Calculated properties

M11 predicts that half-Heusler LiZnAs [F-43m, no. 216] has a calculated electronic band gap of 5.6 eV. Experimentally, it has a band gap of 1.51 eV (300 K, optical absorption edge).
HISS predicts that NaInO2 [I-42d, no. 122] (remark: doubtful: it relaxed to a cell whose proportions differ from the given one's by over 8%) has a calculated electronic band gap of 3.9 eV. When NaInO2 (layered structure) is measured, the band gap is 3.9 eV.
r2SCAN+D4+SOC gives InGa3Al2As6 [Pmm2, no. 25] (cell parameters taken from InGa3Al2P6) a calculated electronic band gap of 1.3 eV.
LDA predicts that CaLa2Zn3 [P4/mmm, no. 123] has a calculated electronic band gap of 0.0 eV.
HSE06 gives LaCr2Si2C [P4/mmm, no. 123] a calculated electronic band gap of 0.0 eV.
HSE06 predicts that LiHg2TlS4 [I-42m, no. 121] has a calculated electronic band gap of 1.3 eV.
r2SCAN-L predicts that CaNbB4 [P6/mmm, no. 191] has a calculated electronic band gap of 0.0 eV.
HSE06 predicts that HfS2 [R-3m, no. 166] has a calculated electronic band gap of 1.8 eV. In experiments on HfS2 (hexagonal), the band gap is 2.0 eV (indirect).
HSE06 predicts that BeCdGe2As4 [I-4, no. 82] (-1% [001] uniaxial strain) has a calculated electronic band gap of 1.0 eV.
HSE06 predicts that ZrV2C2 [Immm, no. 71] has a calculated electronic band gap of 0.0 eV.
PBE0 gives CdHg3ZnTe5 [R3m, no. 160] a calculated electronic band gap of 1.0 eV.
LDA gives GaBNAs [P-6m2, no. 187] (-3% biaxial strain in (0001), no Poisson relaxation) a calculated electronic band gap of 0.2 eV.
HSE06 predicts that hexagonal close-packed Ti (under biaxial strain of +1.2% in the (10-10) plane) has a calculated electronic band gap of 0.0 eV. Experimentally, unstrained Ti (P63/mmc) has a band gap of 0 eV (a metal, no gap).
PBE0 predicts that Zr2SnSe6 [P-3m1] has a calculated electronic band gap of 1.6 eV.
PBEsol+U predicts that Ca3ZnO4 [Cmmm, no. 65] has a calculated electronic band gap of 3.1 eV.
LDA predicts that Sn2GePb2 [R-3m] has a calculated electronic band gap of 0.0 eV.
TM predicts that CuO [P4_2/mmc, no. 131] (-1.6% [100] uniaxial strain) has a calculated electronic band gap of 0.0 eV.
PBE0@PBE predicts that InAl3As4 [Pm, no. 6] has a calculated electronic band gap of 2.6 eV.
optPBE-vdW predicts that Sr2Li2SiGe [P4mm, no. 99] has a calculated electronic band gap of 0.0 eV.
HSE06 gives Zr8CuRuRh2 [I4/mmm, no. 139] a calculated electronic band gap of 0.0 eV.
PBEsol predicts that Cd6HfO8 [Fm-3m, no. 225] (remark: doubtful: the gap is so narrow that the bands may be crossed or inverted) has a calculated electronic band gap of 0.1 eV.
WC gives zinc-blende GaN [F-43m] (at 8 GPa) a calculated electronic band gap of 1.8 eV. In the lab, GaN (F-43m) at ambient pressure shows a band gap of 3.28 eV.
HSE06 gives Hf2ZnAl3 [R-3m, no. 166] a calculated electronic band gap of 0.0 eV.
HSE06 predicts that Zr2RhNiCu2Al2 [P-4m2, no. 115] has a calculated electronic band gap of 0.0 eV.